rev-vdW-DF2 run on tetragonal Pd2TaV in No. 99 finished: mean atomic volume = 15.3 Å³/atom
HSE06 run on rhombohedral C2HfMoW in No. 160 finished: mean atomic volume = 12.5 Å³/atom
PBEsol run on orthorhombic Pd2Ta in No. 71, -0.75% equibiaxial strain in (100) finished: mean atomic volume = 15.2 Å³/atom; vs lab value: unstrained Pd2Ta (Immm): volume 15.36 Å³/atom (diffraction)
PBEsol+U run on monoclinic O6PbSb2 in No. 12 finished: mean atomic volume = 15.6 Å³/atom; vs lab value: O6PbSb2 (P-31m): volume 14.54 Å³/atom (diffraction)